Simulation summary

At the MS-B86bl level, Nb$_{2}$Si$_{2}$CGe$_{3}$ in Cmm2, No. 35 (fixed Pb$_{2}$Si$_{2}$CGe$_{3}$ cell) shows a calculated bandgap energy of 0.00 eV.

According to DFT (r2SCAN), BiInF6 in R-3 has a directionally averaged hole effective mass (harmonic mean) of 1.660 m₀, a G$_{VRH}$ of 13.82 GPa, a Young's modulus E in the Hill approximation of 32.10 GPa, a c$_{11}$ of 26.08 GPa and a c$_{12}$ of -0.58 GPa.

At the DFT (r2SCAN) level, C14 TiCr$_{2}$ (at 6 GPa) shows a unit-cell edge length a of 4.814 Å, a c-axis length of 7.709 Å, a ρ of 6.519 g/cm3, an average distance from each atom to its closest neighbor of 2.496 Å, a minimum first-shell distance around Cr of 2.359 Å and a distance from Cr to its farthest first-shell neighbor of 2.816 Å. In experiments on TiCr2 (hexagonal, high-temperature form, P63/mmc) at ambient pressure, a = 4.9, c = 7.927 Å.

At the DFT (r2SCAN) level, tetragonal Mo2B in I4/mcm (+1% uniaxial strain along [001]) shows an atomic volume of 12.2 Å3/atom. When unstrained Mo2B (I4/mcm) is measured, the volume is 12.15 Å³/atom (diffraction).

At the DFT (PBEsol) level, NbWCN in P3m1, No. 156 (at 6 GPa) shows an atomic volume of 10.4 Å3/atom.

According to rev-vdW-DF2, HfS$_{2}$I$_{2}$ in P$\bar{1}$, No. 2 has a calculated bandgap energy of 1.34 eV.

At the r2SCAN+rVV10 level, SnBr$_{2}$ (stannous bromide) in Pnma, No. 62 (uniaxially strained by +3% along [001]) shows a unit-cell edge length a of 8.396 Å, a lattice parameter b of 4.184 Å, a c-axis length of 10.76 Å, a ρ of 4.893 g/cm3, an average distance from each atom to its closest neighbor of 2.813 Å and a minimum first-shell distance around Sn of 2.778 Å. Experimentally, SnBr2 (Pnma) has a = 8.394, b = 4.237, c = 10.525 Å (X-ray powder diffraction, on the paper's own axes). Experimentally, unstrained SnBr2 (Pnma) has a density of 4.92 g/cm³.

According to AM05, FePd2Ni5 in I4/mmm (at 6 GPa) has a total magnetic moment per atom of 0.81 μB per atom.